DFT results

When TiPt3S8 (P-3m1) is calculated with r2SCAN+D3(BJ), the lattice parameter a is 3.517 Å, the cell length c is 21.17 Å, the theoretical density is 6.511 g/cm^3 and the mean NN distance is 2.396 Å. We ran LDA on Zr₂SnSSe₅ (P3m1, trigonal) (remark: doubtful: it includes the strain energy of another functional's geometry) and found that its formation energy from the elements is -1.06 eV/atom. When PtAg₃ (I4/mmm, tetragonal) is calculated with HSE12+SOC, the average DOS within approximately ±0.2 eV of the Fermi level is 0.226 states/eV per atom and the mean Fermi velocity ⟨v_F⟩ is 11.52 10⁵ m/s. When Ba₂TiNbO₆ (P4/mmm, tetragonal) is calculated with SevenNet-l3i5 (machine-learned potential), the K_0 is 156 GPa. When Ge5STe4 (R-3m) is calculated with SevenNet-l3i5 (machine-learned potential), the volume per atom is 25.6 A^3/atom. We ran MACE-MPA-0 (machine-learned potential) on Sn3Ge5S8 (Cm) (Cm order with 38% unlike pairs) and found that its formation energy from the elements is -0.27 eV/atom. In experiments on SiO2 (P3121), the volume is 12.56 Å³/atom (diffraction). We ran LDA on SiO₂ (P2₁, monoclinic) and found that its volume per atom is 12.8 A^3/atom. We ran PBEsol on Hf₂CrPt (P4/mmm, tetragonal) and found that its frequency of the lowest Γ-point optical mode (negative values denote imaginary frequencies) is 89.07 cm-1. When Ga₃B₅N₅As₃ (P3m1, trigonal) is calculated with r2SCAN+rVV10, the average DOS within approximately ±0.4 eV of the Fermi level is 0.266 states/eV per atom. When ScPt2Ga (Cmcm) is calculated with LDA (remark: doubtful: it includes the strain energy of another functional's geometry), the formation energy from the elements is -1.05 eV/atom. When Mg₂AlSi₂ (Immm, orthorhombic) (-0.8% uniaxial strain along [010]) is calculated with r²SCAN, the average DOS within approximately ±0.2 eV of the Fermi level is 0.314 states/eV per atom, the energy difference ΔE with respect to the unstrained lattice is 0.766 meV atom⁻¹ and the tension-positive uniaxial stress is -1.742 GPa. We ran SevenNet-0 (machine-learned potential) on Sc2PtAl4Si2 (I4/mmm) and found that its K_0 is 106 GPa. We ran PBEsol on TaMnNi₆ (P4/mmm, tetragonal) and found that its formation energy from the elements is -0.24 eV/atom. When MnNi₂As (P4/mmm, tetragonal) (-0.8% biaxial strain in the (001) plane) is calculated with r²SCAN (remark: doubtful), the energy difference ΔE with respect to the unstrained lattice is 0.809 meV atom⁻¹ and the avg. in-plane stress (+ = tension) is -1.470 GPa. We ran PBEsol on In2AsSb (P-4m2) and found that its ΔE vs. R3m order is -3.667 meV atom⁻¹. When Nb₂CoIrNi₈ (P4̄m2, tetragonal) is calculated with PBEsol, the lattice parameter a is 4.629 Å, the cell length c is 6.548 Å, the theoretical density is 10.73 g/cm^3, the mean NN distance is 2.432 Å, the shortest Nb nearest-neighbour distance is 2.704 Å and the maximum distance from Nb to its first-shell neighbors is 2.842 Å. When TiCo₅ (F4̄3m, cubic) is calculated with PBEsol, the average DOS within approximately ±0.2 eV of the Fermi level is 1.260 states/eV per atom, the spin polarisation in the vicinity of the Fermi level is -66.27 %, the highest spin magnetic moment among all atomic sites is 1.657 Bohr magnetons, the magnetocrystalline anisotropy per atom (positive favours an easy axis over an easy plane) is 0.000 meV atom⁻¹, the K_MCA (> 0 for an easy axis) is 0.000 MJ/m³ and the local orbital moment on the most magnetic species is 0.064 Bohr magnetons. We ran r²SCAN on MnRh5Cu2 (I4/mmm) (+0.8% biaxial strain in the (100) plane) and found that its volume per atom is 13.3 A^3/atom. We ran PBEsol on ordered CdS₀.₂₅Te₀.₇₅ (R3m, rhombohedral) and found that its G_Hill is 14.31 GPa, its Young's modulus (Voigt–Reuss–Hill average) is 38.77 GPa, its single-crystal elastic constant C11 is 67.36 GPa, its single-crystal elastic constant C12 is 33.94 GPa and its single-crystal elastic constant C13 is 31.03 GPa. We ran PBEsol+U on EuPd₂Si₂ (P4/nmm, tetragonal) and found that its average DOS within approximately ±0.2 eV of the Fermi level is 0.496 states/eV per atom, its spin polarisation in the vicinity of the Fermi level is 4.90 % and its highest spin magnetic moment among all atomic sites is 6.683 Bohr magnetons. When LiYTi2O6 (R3) (+0.5% uniaxial strain along [11-20]) is calculated with PBEsol, the energy difference ΔE with respect to the unstrained lattice is 0.120 meV atom⁻¹ and the tension-positive uniaxial stress is 0.870 GPa. We ran LDA+U on AgCu₂PO₄ (I4̄2m, tetragonal) (remark: doubtful: the gap is so narrow that the bands may be crossed or inverted) and found that its theoretical minimum direct band gap is 0.408 eV. We ran CHGNet 0.3.0 (machine-learned potential) on TiMnFePt (Pmmm) (-2.4% uniaxial strain along [001]) and found that its energy difference ΔE with respect to the unstrained lattice is 2.090 meV atom⁻¹ and its tension-positive uniaxial stress is -1.724 GPa. When Y3Cu4Al2 (C2/m) is calculated with PET-OMat-S (machine-learned potential), the frequency of the lowest Γ-point optical mode (negative values denote imaginary frequencies) is 69.39 cm-1. In the lab, WO2 (P21/c) shows a formation enthalpy of -589.9 kJ/mol (298 K). When rutile WO2 (P42/mnm) is calculated with RPA@r2SCAN (remark: doubtful: it includes the strain energy of another functional's geometry), the formation energy from the elements is -1.90 eV/atom. We ran MACE-MPA-0+D3(BJ) (machine-learned potential) on MgIn₂Se₄ (I4̄, tetragonal) and found that its formation energy from the elements is -0.75 eV/atom. When Hf₂Ti₄PdSb (Pm, monoclinic) is calculated with PBEsol, the theoretical band gap E_g is 0.00 eV. We ran PBEsol on NbZr₂TiN₂ (Amm2, orthorhombic) (on the lattice of HfZr2TiN2) and found that its average DOS within approximately ±0.2 eV of the Fermi level is 0.463 states/eV per atom. We ran MACE-MPA-0 (machine-learned potential) on NbZrW2C4 (P2/m) and found that its volume per atom is 11.2 A^3/atom. We ran r²SCAN on LaFe₂Sn (P6₃/mmc, hexagonal) (remark: doubtful) and found that its single-crystal elastic constant C44 is 23.05 GPa, its local orbital moment on the most magnetic species is 0.072 Bohr magnetons, its Poisson's ratio (Hill) is 0.310, its isotropic aggregate V_P is 4.060 km/s, its polycrystalline transverse sound velocity is 2.130 km/s and its Debye temperature from elastic constants is 252.5 K. When Ag₂Au₆GaSb (C2, monoclinic) is calculated with HISS, the average DOS within approximately ±0.2 eV of the Fermi level is 0.206 states/eV per atom. We ran r²SCAN on Cu₅Sn (R32, rhombohedral) (+2.25% shear strain between [1-100] and [0001]) and found that its mean NN distance is 2.594 Å, its shortest Cu nearest-neighbour distance is 2.568 Å and its maximum distance from Cu to its first-shell neighbors is 2.704 Å.